crystal, symmetry, case, functional, remark, result, experiment
PdCoO2 delafossite, -, -, PBEsol+DMFT, -, maximum long-time d-shell magnetic moment in the paramagnetic phase 0.060 μ_B; maximum equal-time d-shell moment 1.033 μ_B; mass enhancement m*/m 1.221, -
hexagonal CaMoB4, P6/mmm, -, SevenNet-0 (machine-learned potential), without LO-TO splitting, highest optical phonon frequency at Γ 706 cm⁻¹, -
LaRhSi2, R-3m, -, AM05, -, heat of formation -0.96 eV atom⁻¹, -
rhombohedral As2SSe2, R-3m, +1.5% biaxial strain in the (0001) plane, LDA, -, total energy per atom referenced to zero strain 3.884 meV atom⁻¹; average in-plane stress (σ_xx + σ_yy)/2 (tensile > 0) 1.941 GPa, -
hexagonal Ag3Al, P63/mmc, -, GGA-PBEsol, -, theoretical energy gap 0.00 eV, -
wurtzite-stannite MnCu2SiS4, -, -, TASK, -, largest local magnetic moment (spin contribution) 4.429 μ_B, "ordered moment = 4.1 μB (for Mn, give or take 0.1, at 2 K, by neutron diffraction, on a powder)"
Mg2Co3Ga, R-3m, +2% biaxial strain in the (0001) plane, r2SCAN+rVV10, -, net magnetic moment μ 0.71 Bohr magnetons per atom, -
triclinic WRu, P-1, -, GGA-PBEsol, doubtful: it relaxed to a cell whose proportions differ from the given one's by over 8%, V/N 14.5 Å³ per atom, -
K2TeBr4I2, I4/m, -1.5% biaxial strain in the (001) plane, PET-MAD-S 1.6 (machine-learned potential), -, V/N 36.4 Å³ per atom, -
rhombohedral Lu2TeS, R-3m, -, GGA-PBEsol, -, ab-plane ρ × λ 28.24 10⁻¹⁶ Ω m²; ν (Hill average) 0.309; polycrystalline longitudinal elastic wave velocity v_l 3.816 km/s; S-wave velocity of the polycrystalline material 2.005 km/s; Debye temperature from elastic constants 237.0 K, -
tetragonal In2Ga2AlAs5, I-4m2, +0.8% biaxial strain in the (001) plane, HSE, -, lattice strain perpendicular to the (001) planes -0.765 %, -
orthorhombic Y3Sc2AlN6, Cmmm, -, r²SCAN, -, heat of formation -1.77 eV atom⁻¹, -
tetragonal Al4SnSiTe2, I-4, -, r²SCAN, -, mass density 3.736 g cm⁻³; average nearest-neighbor distance 2.546 Å; a-axis lattice constant 6.087 Å; c 12.23 Å; average distance from the Te site to its 4 nearest neighbors 2.758 Å, -
tetragonal SrHg2Mg2, I4/mmm, -, r²SCAN, without LO-TO splitting, highest optical phonon frequency at Γ 239 cm⁻¹, -
SrCu2SiS4, I-42m, -, PBEsol+D3(BJ), -, min. optical phonon freq. at Γ (imag. as negative) 61.39 cm⁻¹, -
CsAg2RhF6, R-3, -, r²SCAN, -, effective mass of electrons 0.55 mₑ, -
monoclinic titanium dioxide, C2/m, -, r²SCAN, -, mass density 3.784 g cm⁻³; average nearest-neighbor distance 1.910 Å; a-axis lattice constant 5.563 Å; cell length b 8.292 Å; c 5.223 Å; β angle of the conventional unit cell 119.2 deg, "TiO2 (rutile, P42/mnm): density = 4.26 g/cm³ (specific gravity)"
monoclinic Y6NiPdAg4, C2/m, -, MACE-MPA-0 (machine-learned potential), -, S-wave velocity of the polycrystalline material 2.092 km/s; Debye temperature from elastic constants 244.4 K, -
SrYInSnO6, R3, -, r²SCAN, -, effective mass of electrons 0.35 mₑ, -
tetragonal titanium diselenide, P42/mnm, -, AM05, -, electronic DOS in a window of about ±0.2 eV centered on the Fermi energy 0.207 states/eV per atom, -
tetragonal Nb2Co2GaSb, I-42d, -, r²SCAN, -, directionally averaged hole effective mass (harmonic mean) 0.570 mₑ, -
trigonal Sn2GeSi5, P3m1, -, r2SCAN-L, -, V/N 23.9 Å³ per atom, -
HfSc3Ti4P4, I4mm, -, MACE-MPA-0 (machine-learned potential), -, B_0 140 GPa, -
trigonal MgPd3Ni2, P-3m1, -, GGA-PBEsol, -, elastic constant C44 33.71 GPa; largest local magnetic moment (spin contribution) 0.546 μ_B, -